Computed values

| compound | space group | system | experiment | functional | remark | result |
|---|---|---|---|---|---|---|
| AlSc₂F₉ | #164 | -2.4% biaxial strain parallel to (0001) | - | LDA | - | energy relative to the unstrained cell 6.031 meV/atom; mean in-plane stress, positive in tension -2.832 GPa |
| GaCdSbSe | #160 | - | - | PBEsol | without LO-TO splitting | top optical phonon 222 cm-1 |
| NaLi3B2F10 | C2/m | -0.5% biaxial strain in the (001) plane | - | GW (G0W0 from HSE06) | - | calculated band gap 12.61 eV |
| Ru₂NbZr | #225 | - | - | AM05 | - | energy of formation -0.38 eV/atom |
| Ca₄SbTe₂Cl | #139 | - | - | PBEsol | - | bulk modulus 37 GPa |
| Al₂CuNi | #160 | - | - | HSE06 | - | lowest optical phonon at the zone centre (negative if imaginary) 93.21 cm⁻¹ |
| InCuMg | #216 | - | - | HSE06 | doubtful: it includes the strain energy of another functional's geometry | energy of formation -0.08 eV/atom |
| In₂ZnTe₄ | #111 | - | In2ZnTe4 (phase not stated): band gap 1.35 eV (300 K, indirect, unpolarized, reflection) | DD-r2SCANH | - | calculated band gap 1.65 eV |
| CaMg2Te3 | Cmcm | - | - | PET-OMAD-S (machine-learned potential) | - | shear modulus (Hill average) 9.57 GPa; Young's modulus (Hill average) 26.27 GPa; highest zone-centre vibration of the computed cell 242.5 cm⁻¹; Poisson's ratio (Hill average) 0.372; longitudinal speed of sound in a polycrystal 3.475 km/s; transverse speed of sound in a polycrystal 1.569 km/s |
| Pt₂PbSrBa₂O₆ | #8 | -0.8% biaxial strain parallel to (010) | - | HSE06 | - | volume 16.3 Å³/atom |
| Zn₂FeZr₃ | #123 | - | - | HSE06 | - | volume 18.2 Å³/atom |
| TiCo7 | Fm-3m | - | - | PBEsol | - | lowest optical phonon at the zone centre (negative if imaginary) 115.0 cm⁻¹ |
| Hg₂CdSe₂Te | #44 | lattice fixed to that of MgHg₂Se₂Te | - | MGGAC | - | calculated smallest direct gap 0.747 eV |
| LaGa3Al | I4mm | - | - | r2SCAN+rVV10+SOC | - | volume 20.5 Å³/atom |
| Al₂O₃ | #194 | - | Al2O3 (R-3c): volume 8.53 Å³/atom (diffraction) | MS-PBEl | - | volume 9.2 Å³/atom |
| CaMg₃ | #225 | - | - | LDA | - | volume 24.3 Å³/atom |
| thortveitite-type Sc₂Si₂O₇ | - | +3% biaxial strain parallel to (100) | - | r²SCAN | - | longest distance from O to its first shell of neighbours 1.650 Å; strain normal to the (100) plane -2.419 % |
| Pb₆SeTe₅ | #12 | - | - | r2SCAN0 | - | calculated smallest direct gap 1.782 eV |
| ordered Ti₃Al₀.₅In₀.₅N | #225 | - | - | HSE06 | - | volume 14.1 Å³/atom |
| AuSr₂Sb | #225 | - | - | PBE0 | - | calculated smallest direct gap 1.494 eV |
| NiCoGe₂ | #26 | - | - | r²SCAN | - | volume 13.1 Å³/atom |
| CoSe | #194 | - | volume 15.12 Å³/atom (diffraction) | r2SCAN+rVV10 | - | volume 14.3 Å³/atom |
| Al₂CaS₄ | #97 | - | - | r²SCAN | - | volume 22.0 Å³/atom |
| AlGa₂YN₄ | #25 | lattice fixed to that of ScGa₂AlN₄ | - | DD-PBE0 | - | calculated band gap 3.30 eV |